First-principles data

With GGA-PBE, we obtain for Tm2LaNi2Sn7 (space group #65) a volume of 24 Å³ per atom.
With PBEsol+D3, we obtain for InAlNSb (space group #156) (+4.5% shear strain between [11-20] and [1-100]) a density of states within about 0.2 eV of the Fermi level of 0.235 states/eV per atom.
With GGA-PBEsol, we obtain for Pb3ZrTi2O9 (space group P4mm) (-3% biaxial strain in the (001) plane) a hole mass (harmonic mean over directions) of 0.491 m_e, an energy relative to the unstrained cell of 9.403 meV/atom and a mean in-plane stress, positive in tension of -3.356 GPa.
With PBE0@PBE, we obtain for BaAl2SnO6 (space group #121) (on the lattice of SrAl2SnO6) a calculated band gap of 3.2 eV.
Calculations on TiPS3 (space group #148) (on the lattice of TiPSe3) with DFT-LDA yield a density of states within about 0.2 eV of the Fermi level of 0.704 states/eV per atom, a spin polarisation near the Fermi level of 4.10 % and a largest spin moment on one atom of 0.143 μB.
With PET-OMat-S (machine-learned potential), we obtain for Rb4Au6S5 (space group P31m) a volume of 33 Å³ per atom. When Rb4Au6S5 (P-62c) is measured, the volume is 28.63 Å³/atom (diffraction).
Calculations on L11 CuPt with GGA-PBEsol yield a density of 16.02 g/cm³, a mean distance to the nearest neighbour of 2.636 Å, a lattice constant a of 2.697 Å, a lattice constant c of 12.76 Å and a mean distance from the Cu site to its 12 nearest neighbours of 2.667 Å. As measured, it has a = 2.7, c = 12.9 Å (L1_1 (rhombohedral, ordered)). As measured, CuPt (hongshiite, R-3m) has a density of 15.63 g/cm³.
Calculations on 3R-tungsten diselenide with rVV10 yield an elastic constant C33 of 51.46 GPa and an elastic constant C44 of 13.73 GPa.
With PW91, we obtain for MnFePd (space group #107) a density of states within about 0.4 eV of the Fermi level of 1.059 states/eV per atom and a largest spin moment on one atom of 3.088 μB.
With GGA-PBE, we obtain for B1 indium(III) nitride (remark: doubtful) a density of states within about 0.2 eV of the Fermi level of 0.014 states/eV per atom.
With GGA-PBEsol, we obtain for Pd6Si2Ge (space group P-6) a lattice constant a of 6.539 Å, a lattice constant c of 3.442 Å, a density of 9.998 g/cm³ and a mean distance to the nearest neighbour of 2.472 Å.
Calculations on Ta2CrC3 (space group #71) (-1% biaxial strain in the (001) plane) with GGA-PBE yield a density of states within about 0.2 eV of the Fermi level of 0.263 states/eV per atom, a spin polarisation near the Fermi level of 3.68 % and a largest spin moment on one atom of 2.417 μB.